Computed values

YAg2In4 in P4/mmm by HISS → density of states within about 0.2 eV of the Fermi level 0.352 states/eV per atom
cinnabar (HgS) in P3_221, ε_[0001] = -0.75%, uniaxial by PET-OMAD-S+D3(BJ) (machine-learned potential) → volume 21.5 Å³/atom; vs experiment: unstrained HgS (P3221): volume 23.55 Å³/atom (diffraction)
beta-ErH2 in Fm-3m by DFT-PBEsol → theoretical band gap 0.00 eV
Ag2CdSiSe4 in I-42m by B3LYP+SOC → volume 27.3 Å³/atom
Ba4Si3O10 in I4/mmm by DFT-PBEsol → bulk modulus 136 GPa
Al3P2As in P3m1 by DFT-PBEsol → elastic constant C13 43.69 GPa, elastic constant C33 157.6 GPa, elastic constant C44 38.34 GPa, Poisson's ratio (Hill average) 0.274, Vickers hardness (empirical estimate) 6.582 GPa, longitudinal speed of sound in a polycrystal 7.022 km/s
BeS in P42/mnm, +1.5% biaxial strain in the (001) plane by PET-MAD-S 1.6 (machine-learned potential) → mean lattice thermal conductivity at 300 K 67.00 W/(m K), lattice thermal conductivity across the c axis at 300 K 53.36 W/(m K), lattice thermal conductivity along the c axis at 300 K 94.29 W/(m K), mean lattice thermal conductivity at 300 K with a single isotope of each element 70.05 W/(m K)
ordered Hf0.8Zr0.2 in I4/m by rev-vdW-DF2 → formation energy 0.06 eV/atom
ordered In0.2Al0.8P0.2Sb0.8 in R3m by DFT-r2SCAN → formation energy -0.28 eV/atom
RbAu in P-6m2, at the lattice parameters of CsAu by DFT-HSE06 → theoretical band gap 2.28 eV
InAl2N3 in P3m1, ε_[0001] = +2%, uniaxial by DFT-r2SCAN → lattice constant a 3.215 Å, lattice constant c 8.185 Å, density 4.779 g/cm³, mean distance to the nearest neighbour 1.933 Å, shortest distance from N to its first shell of neighbours 1.872 Å, longest distance from N to its first shell of neighbours 2.208 Å
Na2TlPSe4 in I-42m, at 6 GPa by DFT-r2SCAN → lowest optical phonon at the zone centre (negative if imaginary) -30.55 cm⁻¹, mean electronic relative permittivity 6.511, long-wavelength refractive index (mean over directions) 2.552, birefringence (extraordinary less ordinary index) 0.147
NiAgIn4 in P4/mmm by DFT-PBEsol → volume 21.2 Å³/atom
ordered Sr1.5Ca0.5Cu in P4/mmm by r²SCAN+D4 → density of states within about 0.2 eV of the Fermi level 0.933 states/eV per atom
ordered Ti2Mg0.5Cd0.5 in Cmmm by WC (remark: doubtful: the average over energy may be far from the value at the Fermi level itself, and can even change the other way) → density of states within about 0.4 eV of the Fermi level 0.757 states/eV per atom
HfNi2Ge in P63/mmc by DFT-r2SCAN → density 10.93 g/cm³, mean distance to the nearest neighbour 2.479 Å, lattice constant a 4.012 Å, lattice constant c 8.030 Å, mean distance from the Hf site to its 8 nearest neighbours 2.673 Å
Zr2RhGe in P21/m by DFT-r2SCAN → volume 18.9 Å³/atom
Ga2AlN3 in I-4m2, ε_[110] = +0.8%, uniaxial by LAK → volume 11.4 Å³/atom
PtAu2In in I-4m2 by DFT-r2SCAN → resistivity from phonons at 300 K (in the basal plane) 13.69 μΩ cm, resistivity from phonons at 300 K (along c) 7.815 μΩ cm, electron-phonon coupling constant λ 0.415, electrons' mean free path at 300 K 11.18 nm
VPd2 in Immm, ε_[001] = -2.4%, uniaxial by PET-MAD-S 1.6 (machine-learned potential) → lowest optical phonon at the zone centre (negative if imaginary) 134.9 cm⁻¹
ordered In0.375Ga0.625Sb in R3m by PET-OMAD-S (machine-learned potential) (remark: without LO-TO splitting) → highest zone-center phonon frequency 210 cm-1
CuGeSbTe in R3m, sheared by +1.2% between the [0001] and [11-20] axes by HISS → theoretical band gap 0.00 eV
LaPdSb in F-43m by DFT-PBEsol → hole mass (harmonic mean over directions) 0.187 m_e, shear modulus (Hill average) 36.79 GPa, Young's modulus (Hill average) 96.83 GPa, elastic constant C11 153.2 GPa, elastic constant C12 54.79 GPa
Ti4TaRu3Al2 in P4mm by MACE-MPA-0 (machine-learned potential) (remark: without LO-TO splitting) → highest zone-center phonon frequency 317 cm-1
Mg2Rh6C in Fm-3m by HSE12 → density of states within about 0.2 eV of the Fermi level 0.438 states/eV per atom
diamond cubic Sn, biaxial ε_∥ = -2.4%, (001) plane by DFT-HSE06 → theoretical band gap 0.00 eV; vs experiment: unstrained Sn (Fd-3m): band gap 0 eV (at an unstated temperature)
LaNi2P2 in I4/mmm, at 2.5 GPa by DFT (LDA) → density of states within about 0.2 eV of the Fermi level 0.354 states/eV per atom
CuSc2InN in P4/mmm by N12 → lowest optical phonon at the zone centre (negative if imaginary) 80.34 cm⁻¹
stannite Cu2ZnSiTe4 in I-42m, biaxial ε_∥ = -2.4%, (100) plane by DFT-r2SCAN (remark: without LO-TO splitting) → highest zone-center phonon frequency 353 cm-1
ordered K0.5Na0.5AgC2N2 in P2/m, at 4 GPa by DFT (LDA) → theoretical band gap 1.86 eV
BaNiO3 in P63mc, +2.4% uniaxial strain along [1-100], other dimensions held by DFT-PBEsol (remark: doubtful: the cells may differ in a second way, such as a distortion that only some of them made, so their differences needn't come from the stated change) → energy relative to the unstrained cell 4.303 meV/atom, uniaxial stress, positive in tension 3.794 GPa
PtBiTe in Pmn21, on the lattice of PtSbTe by HISS → density of states within about 0.2 eV of the Fermi level 0.397 states/eV per atom